## Y3Sc2In3N8 in Cm, monoclinic
r2SCAN results
cell volume per atom: 13.1 Å^3/atom

## B20 CoSi, +1.5% (111) biaxial strain
PBEsol results
cell volume per atom: 10.8 Å^3/atom

## ordered W0.75Mo0.25S0.5Te1.5 in Pm, monoclinic
rev-vdW-DF2 results
cell volume per atom: 24.3 Å^3/atom

## ordered Hf0.25Zr0.75O2 in P-4m2, tetragonal, +3.6% [001] uniaxial strain
PET-OMat-S (machine-learned potential) results
cell volume per atom: 11.8 Å^3/atom

## Ti2CrN3 in C2/c
PBEsol results
cell volume per atom: 9.0 Å^3/atom

## ZnSn3O4 in P4mm, tetragonal
PET-OMAD-S+D3(BJ) (machine-learned potential) results
cell volume per atom: 15.8 Å^3/atom

## Ba3Ca3GaBiO2 in P-4m2, tetragonal
LDA results
cell volume per atom: 25.0 Å^3/atom

## Na2Ba6BiSbO12 in R-3, rhombohedral
MACE-MPA-0+D3(BJ) (machine-learned potential) results
cell volume per atom: 17.2 Å^3/atom

## HgZrNSb in P3m1, trigonal
PBE results
cell volume per atom: 26.9 Å^3/atom

## NbWMo2S8 in Cm, monoclinic, at a pressure of 4.5 GPa
GFN1-xTB (tight binding) results
cell volume per atom: 16.0 Å^3/atom

## SnSb2O6 in R3, rhombohedral
PBEsol results
cell volume per atom: 15.0 Å^3/atom

## Sr2SbNbO6 in I4/m, tetragonal
MACE-MPA-0 (machine-learned potential) results
cell volume per atom: 14.8 Å^3/atom

## V3C2F in P-4m2, -1.2% biaxial strain in the (001) plane
PET-OMat-S (machine-learned potential) results
cell volume per atom: 10.8 Å^3/atom

## ordered CoGe0.625Si0.375 in R3, rhombohedral, at a pressure of 9 GPa
PBE results
cell volume per atom: 11.3 Å^3/atom

## WN in P63mc, hexagonal, -2.4% (0001) biaxial strain
PBEsol results
cell volume per atom: 11.2 Å^3/atom
experiment: unstrained WN (P-6m2): volume 10.23 Å³/atom (diffraction)

## Hf2CN in R-3m, rhombohedral
PET-OMat-S (machine-learned potential) results
cell volume per atom: 12.1 Å^3/atom